With HSE, we obtain for Mn3FeCo2Ni6 in Pmm2, #25 (at the lattice parameters of Mn3FePt2Ni6) a magnetic moment per atom of 1.90 μB/atom.
With HSE, we obtain for YbFCl in P4/nmm, #129 (at a pressure of 12 GPa) (remark: doubtful: two programs disagree under PBEsol) a (V − V0)/V0 of -12.87 %.
With TPSS, we obtain for CsCl-type SrTe in Pm-3m (at 3 GPa) a directionally averaged hole effective mass (harmonic mean) of 0.252 m0 and an optical transition energy (median) of 4.380 eV.
Calculations on ordered EuMg0.5Zn0.5Al3 in C222, #21 with GGA-PBEsol yield a magnetic moment per atom of 1.39 μB/atom.
With r²SCAN, we obtain for Bi2CN2O2 in P-3m1, #164 an elastic Debye temperature θD of 247.7 K.
With GGA-PBEsol, we obtain for EuPd5 in P6/mmm, #191 (+1% (0001) biaxial strain, out-of-plane dimension fixed) a magnetic moment per atom of 1.09 μB/atom.
Calculations on RhSbS in Pmn2_1, #31 (+1.5% strain applied along the [100] axis) with HSE yield a calculated band-gap energy of 0.67 eV.
Calculations on Zr2VAg in P4/mmm, #123 with GGA-PBEsol yield a density of states N(E) averaged over approximately EF ± 0.2 eV of 1.111 states/eV per atom and a ⟨vF⟩ of 2.844 10⁵ m/s.
Calculations on Ti5Nb4Al in P4/mmm, #123 with HSE12 (remark: doubtful: it relaxed to a cell whose proportions differ from the given one's by over 8%) yield a calculated band-gap energy of 0.00 eV.
With PET-OMat-S (machine-learned potential), we obtain for SnMg5Se4Te2 in P3m1, #156 a volume of 31.1 Å³ per atom.
With MACE-MPA-0 (machine-learned potential), we obtain for Ni6Al5Ge in Cmmm, #65 a VRH shear modulus G of 55.10 GPa, a Hill-averaged Young's modulus of 148.8 GPa, a ν (Hill average) of 0.351, a polycrystalline P-wave velocity of 6.114 km/s, a polycrystalline transverse sound velocity of 2.933 km/s and an elastic Debye temperature θD of 427.8 K.
With BLYP, we obtain for CrIr3 in Pm-3m, #221 a magnetic moment per atom of 0.33 μB/atom.
With TPSS, we obtain for SrZrTeO6 in P312, #149 (at a pressure of 6 GPa) an onset of the high-absorption region (α ≥ 10/μm) of 4.163 eV, a reflectance at 589 nm of 11.57 %, a n at 589 nm of 2.031, a k (589 nm) of 0.000, a n at 193 nm of 2.260 and a k (193 nm) of 0.625.
Calculations on BiGa2FeO6 in R3, #146 with r²SCAN (remark: not the ground state) yield a directionally averaged hole effective mass (harmonic mean) of 1.976 m0, a VRH shear modulus G of 70.52 GPa, a Hill-averaged Young's modulus of 186.2 GPa, a stiffness matrix element C11 of 308.6 GPa, a stiffness matrix element C12 of 155.8 GPa and a stiffness matrix element C13 of 100.3 GPa.
Calculations on C5H3BrN2Se2 in P1, #1 (at a pressure of 4 GPa) with r2SCAN+D3(BJ)-ATM yield a volume of 12.5 Å³ per atom.
Calculations on MoS3 in Pnma, #62 (biaxially strained by +2.4% in the (001) plane) with r2SCAN+rVV10 yield a volume of 25.2 Å³ per atom.
Experiment gives unstrained Ga2Se3 (Cc) a volume of 24.56 Å³/atom (diffraction). With HSE, we obtain for beta-Ga2Se3 (-0.5% strain applied along the [010] axis) a volume of 25.3 Å³ per atom.
Calculations on ordered HgTe0.375Se0.625 in Cm, #8 with rVV10 yield a heat of formation of -0.05 eV per atom.
Calculations on IrCo2PtAl4 in R-3m, #166 with HISS (remark: doubtful) yield a volume of 13.1 Å³ per atom.
Calculations on CdTiWO6 in P-31c, #163 with r²SCAN yield a directionally averaged hole effective mass (harmonic mean) of 1.043 m0.
With vdW-DF3-opt2, we obtain for TaMoN in P4/nmm, #129 (+2% strain applied along the [001] axis) a density of states N(E) averaged over approximately EF ± 0.2 eV of 0.264 states/eV per atom.
With GGA-PBEsol, we obtain for MnZn2 in P4/mmm, #123 (remark: not the ground state) a polycrystalline P-wave velocity of 4.571 km/s, a polycrystalline transverse sound velocity of 2.491 km/s and an elastic Debye temperature θD of 327.7 K.
With HISS+SOC, we obtain for Ca2RuCoSn4 in Amm2, #38 (biaxially strained by +1% in the (001) plane) a calculated band-gap energy of 0.00 eV.
Calculations on NaNCO in R3m, #160 (at a pressure of 8 GPa) with LDA yield a lowest q = 0 optical phonon frequency ν_opt (minus sign if imaginary) of 182.4 cm⁻¹.